Computed values

According to DFT (r2SCAN), SrY2O4 (#62) (remark: without LO-TO splitting) has a highest zone-center phonon frequency of 617 cm⁻¹.
According to DFT (r2SCAN), CaMg2F6 (#12) (remark: without LO-TO splitting) has a highest zone-center phonon frequency of 564 cm⁻¹.
At the DFT (r2SCAN) level, Sr3TaAs3O (#62) (remark: without LO-TO splitting) shows a highest zone-center phonon frequency of 674 cm⁻¹.
At the DFT (r2SCAN) level, Gd5Y3O12 (#5) (remark: without LO-TO splitting) shows a highest zone-center phonon frequency of 578 cm⁻¹.
Experiment gives Sr2Nb2O7 (Cmc21) a highest zone-centre phonon of 864.9 cm⁻¹ (300 K, Raman scattering). At the hybrid DFT (HSE06) level, layered perovskite Sr2Nb2O7 (#36) (remark: without LO-TO splitting) shows a highest zone-center phonon frequency of 882 cm⁻¹.
At the r2SCAN+U level, Fe9O10 (#2) (remark: without LO-TO splitting) shows a highest zone-center phonon frequency of 547 cm⁻¹.
In the lab, DyAsO4 (I41/amd) shows a highest zone-centre phonon of 893 cm⁻¹ (polarised Raman). According to r2SCANh, zircon-type DyAsO4 (remark: without LO-TO splitting) has a highest zone-center phonon frequency of 910 cm⁻¹.
According to r2SCAN0, Li3Ca2SbO6 (#12) (remark: without LO-TO splitting) has a highest zone-center phonon frequency of 654 cm⁻¹.
According to r2SCANh, Sr3CdO4 (#221) (remark: without LO-TO splitting) has a highest zone-center phonon frequency of 348 cm⁻¹.
At the r2SCANh level, Rb2Ge2S5 (#15) (remark: without LO-TO splitting) shows a highest zone-center phonon frequency of 480 cm⁻¹.
According to DFT (r2SCAN), In2AlN3 (#186) (remark: without LO-TO splitting) has a highest zone-center phonon frequency of 803 cm⁻¹.
At the HSEsol level, Cs2AgNbS4 (#70) (remark: without LO-TO splitting) shows a highest zone-center phonon frequency of 453 cm⁻¹.